rhombohedral barium zirconium oxide BaZr3O6 (R32, #155), at 15 GPa | RPBE | computed band gap: 0.00 eV
orthorhombic niobium molybdenum oxide NbMoO5 (Amm2, #38) | CHGNet 0.3.0 (machine-learned potential) | volume: 14.2 Å³ per atom
monoclinic hafnium diselenide (P2_1/c, #14), -1% biaxial strain in the (100) plane | HSE06@PBE | computed band gap: 1.44 eV [experimental value: unstrained HfSe2 (phase not stated): band gap = 1.13 eV (indirect, bulk)]
tetragonal aluminum vanadium selenide AlVSe4 (I-4, #82) | PET-OMat-S (machine-learned potential) | lowest optical phonon at the zone centre (negative if imaginary): 49.68 cm⁻¹
orthorhombic intermetallic WRuIrCo (Pmmm, #47), -1.5% uniaxial strain along [100] | optB88-vdW | volume: 13.6 Å³ per atom
trigonal ordered Ga0.5Al0.5N (P3m1, #156), -0.8% biaxial strain in the (11-20) plane | CHGNet 0.3.0 (machine-learned potential) | energy relative to the unstrained cell: 1.233 meV/atom | mean in-plane stress, positive in tension: -2.091 GPa
cubic titanium nickel germanide TiNiGe (F-43m, #216), on the lattice of TiNiSn | PW91 | computed smallest direct gap: 1.276 eV
hexagonal ordered Na0.5Li0.5Ba3N (P-6m2, #187) | RPBE | formation energy: -0.36 eV per atom
hexagonal In2VCS (P-6m2, #187) | DFT (PBE) | formation energy: 0.20 eV per atom
orthorhombic zirconium niobium oxide ZrNbO4 (Pmc2_1, #26) | DFT (PBE) (remark: doubtful) | density of states within about 0.4 eV of the Fermi level: 0.434 states/eV per atom
Ge4SSeTe2 (P1) | DFT-LDA (remark: doubtful: it includes the strain energy of another functional's geometry) | energy relative to the Pm order with 33% unlike pairs: 4.112 meV/atom
rhombohedral titanium niobium tantalum carbide Ti2NbTa2C5 (R3m, #160), -0.5% biaxial strain in the (0001) plane | PET-MAD-S 1.6 (machine-learned potential) | energy relative to the unstrained cell: 0.776 meV/atom | mean in-plane stress, positive in tension: -2.266 GPa
trigonal copper gallium oxide (P3m1, #156) | SevenNet-0 (machine-learned potential) (remark: without LO-TO splitting) | highest zone-center phonon frequency: 563 cm⁻¹ [experimental value: CuGaO2 (rhombohedral delafossite, R-3m): highest zone-centre phonon = 729 cm⁻¹ (Raman spectroscopy)]
rhombohedral TiMoCN (R3m, #160) | MACE-MPA-0 (machine-learned potential) | volume: 9.9 Å³ per atom
Ga3AlAs4 (Pmm2) | DFT (PBE) | volume: 23.9 Å³ per atom
rhombohedral Y2CO (R-3m, #166) | MACE-MPA-0 (machine-learned potential) | formation energy: -1.82 eV per atom
hexagonal chromium disilicide (P6_422, #181), +1.2% uniaxial strain along [0001] | r2SCAN meta-GGA (remark: without LO-TO splitting) | highest zone-center phonon frequency: 483 cm⁻¹ [experimental value: CrSi2 (P6222): highest zone-centre phonon = 456 cm⁻¹ (the highest Raman-active mode, at 295 K, by Raman spectroscopy, on a single crystal)]
trigonal KMgNiO6I (P312, #149), +2.4% biaxial strain in the (0001) plane | r2SCAN meta-GGA | mean electron effective mass: 0.68 electron masses
HfTiVN3 (I4mm), +1% biaxial strain in the (001) plane | MACE-MPA-0 (machine-learned potential) | energy relative to the unstrained cell: 3.203 meV/atom | mean in-plane stress, positive in tension: 4.864 GPa
trigonal Ge4SiC3 (P3m1, #156) | DFT (PBE) | density: 4.962 g/cm³ | mean distance to the nearest neighbour: 1.926 Å | lattice constant a: 3.119 Å | lattice constant c: 14.08 Å | mean distance from the Si site to its 3 nearest neighbours: 1.884 Å
trigonal ordered In0.5Ga0.5P (P3m1, #156), +1.5% shear strain between [11-20] and [1-100] | CHGNet 0.3.0+D3(BJ) (machine-learned potential) | lowest optical phonon at the zone centre (negative if imaginary): 19.31 cm⁻¹
CrB-type calcium monosilicide | DFT (PBE) (remark: doubtful) | mean Fermi velocity: 3.442 10⁵ m/s
ZrNi4Zn (F-43m) | PW91 | density of states within about 0.2 eV of the Fermi level: 0.610 states/eV per atom
CaMg2Sb2 (P-3m1), +2.4% uniaxial strain along [1-100] | GW (G0W0 from PBE) | computed band gap: 1.36 eV
rhombohedral ordered In0.75Ga0.25H3 (R-3m, #166) | SevenNet-0 (machine-learned potential) | lowest optical phonon at the zone centre (negative if imaginary): 42.25 cm⁻¹
monoclinic ordered Cd0.75Zn0.25Se (Pm, #6) | DFT (PBEsol) | mean electron effective mass: 0.06 electron masses
GeBiSbTe4, sheet, +4% uniaxial strain in its plane, at right angles to a shortest lattice vector | PET-MAD-S 1.6 (machine-learned potential) | energy relative to the unstrained cell: 7.739 meV/atom | uniaxial stress, positive in tension: 2.690 N/m
rhombohedral sodium bifluoride (R-3m, #166), -3.6% uniaxial strain along [0001], other dimensions held | HSE06@PBE | computed band gap: 9.13 eV
cubic ordered Mg0.5Cd0.5 (Fd-3m, #227), on the lattice of LiCd | DFT (PBEsol) | density of states within about 0.2 eV of the Fermi level: 0.326 states/eV per atom | mean Fermi velocity: 10.73 10⁵ m/s
hexagonal titanium molybdenum nitride TiMoN2 (P-6m2, #187) | PET-OMat-S (machine-learned potential) | formation energy: -0.99 eV per atom
orthorhombic GeSi2 (Imm2, #44), at 1 GPa | DFT (PBEsol) (remark: without LO-TO splitting) | highest zone-center phonon frequency: 486 cm⁻¹
cubic barium zirconate (Pm-3m, #221) | DFT (PBEsol) | computed band gap: 3.11 eV [experimental value: band gap = 4.93 eV (powder, diffuse reflectance)]